α-SnSe [Pnma]; rVV10; a-axis lattice constant: 11.92 angstrom; unit-cell parameter b: 4.257 angstrom; unit cell dimension c: 4.548 angstrom; vs measured: a = 11.507, b = 4.155, c = 4.447 Å (orthorhombic GeSe-type, Pnma setting, powder diffraction, on the paper's own axes)
fcc Co, (110) slab, 10.0 Å thick film; DFT-PBE; WF: 4.4 eV; vs measured: Co (fcc, Fm-3m): work function = 5 eV
orthorhombic Ge [Cmcm], (001) slab, 6.6-Å-thick slab passivated with hydrogen; DFT-PBE; ionization energy: 4.0 eV
orthorhombic InAl$_2$PAs$_2$ [Imm2]; HSE06@PBE; computed min. direct gap: 1.829 eV
hcp Pd [P6$_3$/mmc]; DFT-PBEsol; a-axis lattice constant: 2.719 angstrom; unit cell dimension c: 4.558 angstrom
face-centered cubic Au, (001) slab, 6.2 Å thick film; DFT-r2SCAN; WF: 5.2 eV; vs measured: work function = 5.47 eV (fcc, single crystal, (001) face)
sulvanite (Cu$_3$VS$_4$); DFT-PBEsol; a-axis lattice constant: 5.335 angstrom; calculated density: 4.044 g/cm³; nearest-neighbor distance averaged over all atoms: 2.235 angstrom; average nearest-neighbor distance around Cu (CN = 4): 2.278 angstrom; vs measured: a = 5.38 Å (H2_4, diffraction), density = 4 g/cm³ (sulvanite, specific gravity, natural mineral)
BiSbSe3 [Pnma], (100) surface, 11.6 Å film; DFT-r2SCAN; computed min. direct gap: 1.348 eV
tetragonal ordered Hf$_{0.2}$Zr$_{0.8}$O$_2$ [I4/m], vanadium atom occupying a Hf lattice site, sublattice concentration 1/4; DFT-PBE (remark: doubtful); energy of substitution: 4.9 eV
trigonal CdHgZn$_2$S$_4$ [P3m1], (11-20) slab, 10.0 Å thick film; DFT-PBE; nearest-neighbor distance averaged over all atoms: 2.390 angstrom; distance between the top and bottom atomic planes of the slab: 8.828 angstrom; smallest interatomic separation: 2.265 angstrom
zinc-blende InSb [F-43m], (110) slab, 7.0 Å thick film; DFT-r2SCAN; computed min. direct gap: 1.054 eV; vs measured: bulk InSb (ZnS type, F-43m): band gap = 0.17 eV (298 K)
trigonal MgCdZnO$_3$ [P3m1], (11-20) slab, 8.4 Å thick film; DFT-PBE; surface energy γ: 0.8 J/m2
monoclinic Na$_3$In$_2$CoO$_6$ [C2/m], (010) slab, 14.1 Å thick film; DFT (LDA) (remark: doubtful: it includes the strain energy of another functional's geometry); surface energy γ: 1.5 J/m2
B33 HfNi [Cmcm], (010) surface, 9.7 Å film; PET-OMAD-S (machine-learned potential); surface energy γ: 1.6 J/m2
B1 PbS, (001) slab, 11.8 Å thick film; DFT (LDA) (remark: doubtful: it includes the strain energy of another functional's geometry); surface energy γ: 0.3 J/m2
orthorhombic TaTi$_3$Si$_4$ [Pmmm]; DFT-PBE; volume per atom: 15 Å3/atom
tetragonal Li$_4$SrN$_2$ [I4$_1$/amd]; MACE-MPA-0 (machine-learned potential) (remark: without LO-TO splitting); highest Γ-point phonon frequency: 695 1/cm
stishovite (SiO$_2$) [P4$_2$/mnm], P$_{O}$, +1% biaxial strain in the (001) plane, 1/16 doping; DFT-PBE; total spin moment per cell: 1 μ_B; largest atomic spin magnetic moment: 0.295 μ_B
rhombohedral ordered In$_{0.5}$Ga$_{0.5}$S [R3m], atomically thin sheet, 2-layer-thick film; DFT (LDA) (remark: doubtful); ionization energy: 6.4 eV
monoclinic BiBr$_3$ [C2/m], atomically thin sheet, 1L; PBE+D3(BJ); ionization energy: 7.2 eV
cubic Ti$_4$PdPt$_3$Ge$_4$ [P-43m], V$_{Pt}^{0}$, 24-atom supercell; DFT-HSE06; computed largest energy gap near the Fermi level: 0.781 eV; computed highest occupied to lowest unoccupied eigenvalue gap: 0.781 eV
γ-CuI [F-43m], V$_{I}^{0}$, 32-atom supercell, Cu-rich conditions; DFT (LDA); defect formation enthalpy ΔH$_f$: 2.2 eV
MnBi2S2Te2 [R3m], Sn substituting for Bi (next to 6 S), 25% Sn; rev-vdW-DF2; computed highest occupied to lowest unoccupied eigenvalue gap: 0.000 eV
zinc-blende ZnS [F-43m]; RPBE; volume per atom: 21 Å3/atom; vs measured: volume = 19.78 Å³/atom (diffraction)